Simulation summary

crystal & space group & case & experiment & functional & remark & result \\
\hline
tetragonal Ag4Br3I & I-42m & neutral vacancy on the Br sublattice (VBr) (site 1 of 2), 32-atom host supercell & - & r²SCAN & - & mean radial displacement of the defect's first coordination shell (positive outward) -0.932 Å; largest displacement of a host atom 0.934 Å \\
tetragonal PrPd2Si2(100) surface & I4/mmm & 4.1 Å thick film & - & GGA-PBEsol & not the ground state & magnetization M 0.5 μB/atom \\
triclinic CoNi3Pt4Se16 & P1 & - & - & r2SCAN+rVV10 & - & mean Ni–neighbor distance (6 nearest neighbors) 2.405 Å \\
tetragonal Ba4AgZn & P4/mmm & Al at the Zn position (AlZn), 1-in-4 replacement & - & vdW-DF2 & doubtful: it includes the strain energy of another functional's geometry & substitution energy 0.2 eV \\
1T-vanadium diselenide & - & P at the Se position (P_Se), 1-in-18 replacement & - & rVV10 & - & electronic DOS in a window of about ±0.4 eV centered on the Fermi energy 0.679 states/eV per atom; DOS spin polarization near E_F 25.14 %; total spin magnetic moment of the cell 6.401 Bohr magnetons; largest atomic spin magnetic moment 0.935 Bohr magnetons \\
orthorhombic CsLaCdTe3 & Cmcm & - & a = 4.639, b = 16.702, c = 12.168 Å (293 K, diffraction, on the paper's own axes) & HSE06 & - & length of lattice vector a 4.689 Å; length of lattice vector b 17.21 Å; unit cell dimension c 12.29 Å \\
orthorhombic Ca2MgO3(001) surface & Immm & 9.8 Å thick film & - & LDA & doubtful: it includes the strain energy of another functional's geometry & surface energy γ 1.6 J/m2 \\
Sr2FeO3F & I4mm & neutral O vacancy (next to 1 Fe), 28-atom cell, from the pure elements & - & GGA-PBEsol & doubtful & energy of formation 4.7 eV \\
trigonal LaIrSb & P31m & neutral Sb-on-Ir antisite defect (SbIr) (next to 6 La and 3 Sb), 27-atom host supercell & - & r²SCAN & - & mean radial displacement of the defect's first coordination shell (positive outward) 0.131 Å; largest displacement of a host atom 0.497 Å \\
tetragonal HfTa5Mo4(101) surface & P4/mmm & 9.5 Å thick film & - & r²SCAN & - & electronic DOS in a window of about ±0.2 eV centered on the Fermi energy 0.994 states/eV per atom \\
tetragonal La2Au3GaAl4 & P-4m2 & - & - & MS-PBEl & - & electronic DOS in a window of about ±0.4 eV centered on the Fermi energy 0.439 states/eV per atom \\
orthorhombic strontium lutetium oxide & Cmcm & Ca at the Sr position (CaSr), 1-in-4 replacement & - & mBEEF & doubtful: it includes the strain energy of another functional's geometry & substitution energy -0.1 eV \\
Nb3V2W3 & Cmmm & - & - & r²SCAN & - & crystal density 12.08 g/cm3; mean nearest-neighbor separation 2.732 Å; length of lattice vector a 8.974 Å; length of lattice vector b 9.013 Å; unit cell dimension c 3.169 Å; mean V–neighbor distance (8 nearest neighbors) 2.751 Å \\
hexagonal Mg3Ru2Ga3 & P-62m & Pt at the Ru position (PtRu), 1-in-6 replacement & - & WC & doubtful: it includes the strain energy of another functional's geometry & substitution energy -0.9 eV \\
orthorhombic HfSnGe2O8 & Imm2 & neutral H interstitial (H_i), 36-atom host supercell & - & r²SCAN & - & calculated width of the largest electronic gap close to E_F 2.290 eV; calculated occupied-unoccupied gap 0.000 eV \\
Ag3Cu & - & (110) film, about 8 Å thick ({100} on the underlying cubic axes), with Cd for the outermost Ag & - & N12 & doubtful & vacuum work function 3.8 eV \\
tetragonal CaMgSb(100) surface & I4/mmm & 6.6 Å thick film & - & PET-OMat-S (machine-learned potential) & - & surface energy γ 0.7 J/m2 \\
Ba2Ga3Sn5 & C222 & Sb substituting for Sn (site 1 of 4), 1 in 15 & - & GGA-PBEsol & - & substitution energy -0.1 eV \\
cubic IrRhZnGa(110) surface & F-43m & 6.3 Å thick film & - & HSE12 & - & electronic DOS in a window of about ±0.2 eV centered on the Fermi energy 0.309 states/eV per atom \\
orthorhombic CrMnNi4 & Amm2 & - & - & GGA-PBEsol & doubtful & electronic DOS in a window of about ±0.4 eV centered on the Fermi energy 1.375 states/eV per atom; DOS spin polarization near E_F 0.25 %; largest atomic spin magnetic moment 1.842 Bohr magnetons \\
monoclinic Co4Si5 & P21/m & Ir at the Co position (IrCo) (site 2 of 4), 1-in-16 replacement & - & HSE03 & - & electronic DOS in a window of about ±0.4 eV centered on the Fermi energy 0.166 states/eV per atom \\
hexagonal MoRu2Co(11-20) surface & P-6m2 & 5.4 Å thick film & - & WC & doubtful: it includes the strain energy of another functional's geometry & surface energy γ 3.2 J/m2 \\
tetragonal ZrCo2P2(100) surface & I4/mmm & 3.7 Å thick film & - & LDA & - & vacuum work function 4.8 eV \\
tetragonal Co3Al2Si(110) surface & P4/mmm & 7.9 Å thick film & - & MACE-MPA-0 (machine-learned potential) & - & surface energy γ 1.7 J/m2 \\
hexagonal TiPdIn & P-62m & - & - & MACE-MPA-0 (machine-learned potential) & - & Voigt–Reuss–Hill shear modulus 37.26 GPa; modulus of elasticity (Hill average) 100.6 GPa; stiffness matrix element C11 189.3 GPa; stiffness matrix element C12 108.6 GPa; stiffness matrix element C13 84.83 GPa; stiffness matrix element C33 117.6 GPa \\
RbKSe5 & Cm & (010) surface, 21.0 Å film & - & HLE16 & doubtful: the cells may differ in a second way, such as a distortion that only some of them made, so their differences needn't come from the stated change & valence band maximum below the vacuum level 5.6 eV \\
monoclinic In2HfCl2Br4(110) surface & C2/m & 11.7 Å thick film & - & HISS & - & calculated bandgap energy 3.9 eV \\
cubic TiPtCu4 & F-43m & Sc at the Ti position (ScTi), 1-in-4 replacement & - & r2SCAN+SOC & - & electronic DOS in a window of about ±0.4 eV centered on the Fermi energy 0.481 states/eV per atom \\
orthorhombic AgBiSBr2 & Cmcm & Cl at the S position (ClS), 1-in-6 replacement & - & rVV10 & - & calculated width of the largest electronic gap close to E_F 0.205 eV; calculated occupied-unoccupied gap 0.000 eV \\
trigonal Ca3Ni2Zn2Sb4 & P-3m1 & neutral Zn-on-Ca antisite defect (ZnCa) (9-fold site), 33-atom host supercell & - & HSE12s & - & electronic DOS in a window of about ±0.4 eV centered on the Fermi energy 0.347 states/eV per atom \\
triclinic ScAu8Ga2 & P-1 & - & - & GGA-PBEsol & - & volume per atom 17 Å³/atom \\
orthorhombic Y2Sc3InN6 & Pmm2 & neutral Sc interstitial (Sc_i), 24-atom host supercell & - & vdW-DF3-opt1 & - & calculated width of the largest electronic gap close to E_F 0.223 eV; calculated occupied-unoccupied gap 0.000 eV \\